First-principles data

Task: estimate the PBE result for Pb3HfTi2O9 (Cmmm, no. 65).
Answer: volume 13.1 Å³/atom

Task: estimate the PBEsol result for Ta2CrN3 (P-6, no. 174).
Answer: volume 10.4 Å³/atom

Q: What does SevenNet-0 (machine-learned potential) give for NaIrSi3 (I4mm, no. 107) (remark: doubtful: it relaxed to a cell whose proportions differ from the given one's by over 8%)?
A: The volume is 17.3 Å³/atom.

Q: What does PET-OMat-S (machine-learned potential) give for ZrNb5CN5 (P3m1, no. 156) (pressurized to 8 GPa)?
A: The volume is 11.0 Å³/atom.

Q: What does PET-OMat-S (machine-learned potential) give for PbSi2C3 (P63mc, no. 186) (under biaxial strain of +3% in the (11-20) plane)?
A: The volume is 13.6 Å³/atom.

Q: What does PET-MAD-S 1.6+D3(BJ) (machine-learned potential) give for YGa2N3 (P-3m1)?
A: The volume is 10.9 Å³/atom.

Task: estimate the PBE+D3(BJ) result for AlB2As3 (P-6m2, no. 187).
Answer: volume 17.6 Å³/atom

Task: estimate the PBEsol result for beta-manganese selenide (remark: not the ground state).
Answer: volume 24.6 Å³/atom
In experiments on MnSe (F-43m), the volume is 24.64 Å³/atom (diffraction).